Sc5HfAu4 (space group P4/mmm, No. 123) / r2SCAN+rVV10 / density of states N(E) averaged over approximately EF ± 0.2 eV: 0.702 states/eV per atom
AgAuBi8 (space group C222, No. 21) / BEEF-vdW (remark: doubtful) / density of states N(E) averaged over approximately EF ± 0.2 eV: 0.377 states/eV per atom
In2Te3 (space group Fdd2, No. 43) / r2SCAN meta-GGA / density of states N(E) averaged over approximately EF ± 0.2 eV: 0.159 states/eV per atom
MgZrPd2 (space group Fm-3m, No. 225) / HSE06 hybrid DFT / density of states N(E) averaged over approximately EF ± 0.2 eV: 0.487 states/eV per atom / Fermi-surface average of vF: 6.770 10⁵ m/s / modulus of rigidity (Hill average): 38.95 GPa / isotropic Young's modulus in the Voigt–Reuss–Hill (VRH) scheme: 106.2 GPa / elastic modulus C11: 166.6 GPa / elastic modulus C12: 110.2 GPa
RhPt8 (space group I4/mmm), -0.75% uniaxial strain along [001] / GGA-PBEsol / density of states N(E) averaged over approximately EF ± 0.2 eV: 1.834 states/eV per atom / strain energy Es: 0.394 meV/atom / uniaxial stress (tension positive): -1.301 GPa
Rh3Ir5 (space group I-4m2, No. 119) / WC / density of states N(E) averaged over approximately EF ± 0.2 eV: 1.034 states/eV per atom
D023 Pd3In, +1% [001] uniaxial strain / r2SCAN meta-GGA (remark: doubtful: the average over energy may be far from the value at the Fermi level itself, and can even change the other way) / density of states N(E) averaged over approximately EF ± 0.2 eV: 0.361 states/eV per atom
Ta3Pd (space group Pm-3n, No. 223) / MS-B86bl / density of states N(E) averaged over approximately EF ± 0.2 eV: 1.027 states/eV per atom
RuCo2NiAl2 (space group P3m1, No. 156), under an applied pressure of 5 GPa / GGA-PBEsol / density of states N(E) averaged over approximately EF ± 0.2 eV: 0.834 states/eV per atom / degree of spin polarisation around EF: 9.92 % / maximum atom-resolved spin moment: 0.669 Bohr magnetons
PbHg2Se2Te (space group Immm) / TM / density of states N(E) averaged over approximately EF ± 0.2 eV: 0.312 states/eV per atom
NbRuGe (space group P-6m2, No. 187) / HSE06 hybrid DFT / density of states N(E) averaged over approximately EF ± 0.2 eV: 0.365 states/eV per atom / Fermi-surface average of vF: 7.457 10⁵ m/s / modulus of rigidity (Hill average): 98.48 GPa / isotropic Young's modulus in the Voigt–Reuss–Hill (VRH) scheme: 259.3 GPa / elastic modulus C11: 429.7 GPa / elastic modulus C12: 238.2 GPa
CoGe (space group F-43m, No. 216) / HSE06 hybrid DFT / density of states N(E) averaged over approximately EF ± 0.2 eV: 0.377 states/eV per atom / Fermi-surface average of vF: 7.335 10⁵ m/s
Ti2Ag5 (space group R-3m, No. 166), under an applied pressure of 12 GPa / MS-PBEl / density of states N(E) averaged over approximately EF ± 0.2 eV: 0.528 states/eV per atom
Sc2MnCuC (space group P4/mmm, No. 123) / DFT-LDA (remark: not the ground state) / density of states N(E) averaged over approximately EF ± 0.2 eV: 0.908 states/eV per atom / maximum atom-resolved spin moment: 0.000 Bohr magnetons / degree of spin polarisation around EF: -38.06 %
MnRh (space group Pm-3m, No. 221) / BEEF-vdW / density of states N(E) averaged over approximately EF ± 0.2 eV: 0.865 states/eV per atom / Fermi-surface average of vF: 3.658 10⁵ m/s / degree of spin polarisation around EF: 76.91 % / maximum atom-resolved spin moment: 3.546 Bohr magnetons [experimental value: MnRh (tetragonal CuAu (L1_0) type, P4/mmm): ordered moment 2.3 μB (for Mn, 77 K, neutron diffraction)]
Heusler NbCo2Al (space group Fm-3m), -1% uniaxial strain along [001] / DFT-LDA / density of states N(E) averaged over approximately EF ± 0.2 eV: 0.741 states/eV per atom / Fermi-surface average of vF: 2.279 10⁵ m/s / degree of spin polarisation around EF: 2.90 % / maximum atom-resolved spin moment: 0.815 Bohr magnetons [experimental value: unstrained NbCo2Al (Fm-3m): ordered moment 0.67 μB (for Co)]
Mn8Ge (space group I4/mmm, No. 139), +1.6% equibiaxial strain in (001) / HSE06 hybrid DFT / density of states N(E) averaged over approximately EF ± 0.2 eV: 0.547 states/eV per atom / strain energy Es: 5.605 meV/atom / mean in-plane stress (negative in compression): 4.695 GPa
Mn2CuGa (space group F-43m, No. 216) / MVS / density of states N(E) averaged over approximately EF ± 0.2 eV: 0.431 states/eV per atom / Fermi-surface average of vF: 3.665 10⁵ m/s / degree of spin polarisation around EF: -22.85 % / maximum atom-resolved spin moment: 3.523 Bohr magnetons
Hf4AuGeC2 (space group P-6m2, No. 187), -3% equibiaxial strain in (0001) / rev-vdW-DF2 / density of states N(E) averaged over approximately EF ± 0.2 eV: 0.486 states/eV per atom
Pd7Sn3 (space group C2/m, No. 12) / GGA-PBEsol / density of states N(E) averaged over approximately EF ± 0.2 eV: 0.384 states/eV per atom / modulus of rigidity (Hill average): 43.05 GPa / isotropic Young's modulus in the Voigt–Reuss–Hill (VRH) scheme: 118.7 GPa / Voigt-Reuss-Hill Poisson ratio ν_VRH: 0.379 / polycrystalline longitudinal elastic wave velocity vl: 4.408 km s⁻¹ / shear sound speed (polycrystalline): 1.949 km s⁻¹
Mg2TaO3 (space group P-3m1, No. 164) / rSCAN / density of states N(E) averaged over approximately EF ± 0.2 eV: 0.140 states/eV per atom
LaSc4Ga5 (space group P4/mmm, No. 123) / AM05 / density of states N(E) averaged over approximately EF ± 0.2 eV: 0.485 states/eV per atom
RuB (space group Immm, No. 71) / HSE06 hybrid DFT / density of states N(E) averaged over approximately EF ± 0.2 eV: 0.226 states/eV per atom / Fermi-surface average of vF: 8.091 10⁵ m/s / modulus of rigidity (Hill average): 173.9 GPa / isotropic Young's modulus in the Voigt–Reuss–Hill (VRH) scheme: 443.0 GPa / Voigt-Reuss-Hill Poisson ratio ν_VRH: 0.274 / polycrystalline longitudinal elastic wave velocity vl: 7.770 km s⁻¹
Ag3BiSe4 (space group I-42m, No. 121) / HSE06 hybrid DFT / density of states N(E) averaged over approximately EF ± 0.2 eV: 0.206 states/eV per atom